Computed values

## β-quartz GeO2 (space group P6222)
revPBE results
remark: doubtful: it includes the strain energy of another functional's geometry
formation energy: -1.19 eV/atom
expt.: GeO2 (hexagonal, P3121): formation enthalpy = -557.82 kJ/mol (298 K)

## Bi3SbTe6 (space group Pm, monoclinic), nanosheet, 2-layer
HSE06@PBE results
remark: doubtful
ionization potential: 4.96 eV

## rock-salt ScN (space group Fm-3m, cubic)
RPBE results
density of states within about 0.2 eV of the Fermi level: 0.019 states/eV per atom

## (11-20) SrSi2 surface (space group P-3m1, trigonal), film thickness 7.9 Å
vdW-DF-cx results
work function: 3.27 eV

## MoWN2 (space group P3m1, trigonal), neutral molybdenum vacancy defect (VMo) (site 1 of 2), cell size N_atoms = 32
AM05 results
density of states within about 0.4 eV of the Fermi level: 0.352 states/eV per atom

## Hf4S4TeSe3 (space group Cm, monoclinic)
MACE-MPA-0 (machine-learned potential) results
remark: doubtful: it includes the strain energy of another functional's geometry
energy of mixing from HfSSe and HfSTe in the P21/m structure: 1.135 meV/atom

## (11-20) CdMgSe2 surface (space group R3m, rhombohedral), film thickness 10.8 Å
PBE+D3(BJ) results
remark: doubtful: it includes the strain energy of another functional's geometry
surface energy: 0.60 J/m2

## 6R-TaS2 (space group R3m, rhombohedral)
PBE+D3(BJ) results
lattice constant a: 3.315 Å
lattice constant c: 34.84 Å
density: 7.364 g/cm³
mean distance to the nearest neighbour: 2.464 Å
mean spacing of the layers: 5.806 Å
expt.: a = 3.335, c = 35.85 Å (hR6, hexagonal cell); TaS2 (hexagonal): density = 6.86 g/cm³ (298 K)

## TiZrSr2O6 (space group I4/m, tetragonal), neutral zirconium-on-strontium antisite defect (ZrSr), cell size N_atoms = 40
GGA-PBEsol results
remark: doubtful: the moment doesn't fit the electron count, so bands are partly filled on this k-mesh
net spin moment of the cell: 1.259 μB
largest spin moment on one atom: 0.242 μB

## CuBa2O2Se (space group P4/mmm, tetragonal), neutral barium self-interstitial (Ba_i), cell size N_atoms = 24
PW91+U results
density of states within about 0.4 eV of the Fermi level: 0.085 states/eV per atom

## GeSi3O8 (space group P-4), B substituting for Si (site 2 of 2), 1 in 6
GGA-PBE results
substitution energy: 4.02 eV

## MoSeTe (space group P-6m2, hexagonal), neutral molybdenum vacancy defect (VMo) (next to 6 Se), 24-site supercell, all Δμ = 0 relative to the elemental phases
rev-vdW-DF2 results
formation energy: 4.89 eV

## GaZr2 (space group I4/mcm, tetragonal), germanium dopant on a gallium site (GeGa), 12.5% Ge-doped
r²SCAN results
lattice constant a: 6.699 Å
lattice constant c: 5.430 Å
mean distance from the doped site to its 10 nearest neighbours: 2.842 Å
change in volume per atom: -0.195 %

## CaTiO3 (space group R-3)
r²SCAN results
volume: 12.2 Å³/atom
expt.: CaTiO3 (Pnma): volume = 11.18 Å³/atom (diffraction)

## baddeleyite-type TiO2, hafnium dopant on a titanium site (HfTi), on 1 of 8 sublattice sites
PBE0 results
calculated widest gap near the Fermi level: 4.623 eV
calculated gap between filled and empty levels: 4.623 eV
expt.: undoped TiO2 (tetragonal): band gap = 3.1 eV

## SnSSe (space group P3m1, trigonal), nanosheet, 4-layer
LAK results
calculated smallest direct gap: 1.644 eV

## Sn2Si5Ge7 (space group Cm), In substituting for Si (site 3 of 3), 1 in 10
GGA-PBEsol results
remark: doubtful: it relaxed to a cell whose proportions differ from the given one's by over 8%
substitution energy: 0.38 eV

## Ru2N (space group R-3m), (11-20) surface, 4.1 Å film
GGA-PBEsol results
surface energy: 2.08 J/m2

## (100) Li3PS2Se2 surface (space group P-421m, tetragonal), film thickness 15.4 Å
LDA results
electron affinity: 4.01 eV

## (001) B1 ZnO surface, film thickness 19.2 Å
GGA-PBEsol results
calculated band gap: 0.83 eV
expt.: bulk ZnO (wurtzite, P63mc): band gap = 3.37 eV (bulk)

## Pb2Si3Ge (space group P-6m2, hexagonal)
GGA-PBE results
formation energy: 0.36 eV/atom

## AlPO4 (space group I-4, tetragonal), neutral oxygen vacancy defect (VO), -1% biaxial strain in the (001) plane, 48-atom supercell
GGA-PBEsol results
calculated widest gap near the Fermi level: 5.269 eV
calculated gap between filled and empty levels: 5.269 eV
expt.: undoped AlPO4 (phase not stated): optical gap = 8.1 eV

## (11-20) Al2PAs surface (space group P3m1, trigonal), film thickness 7.9 Å
PBE+D2 results
electron affinity: 3.83 eV

## W, film, in (001) orientation,, thickness ≈ 14 Å, Au substituted for the outermost W
GGA-PBE results
work function: 4.81 eV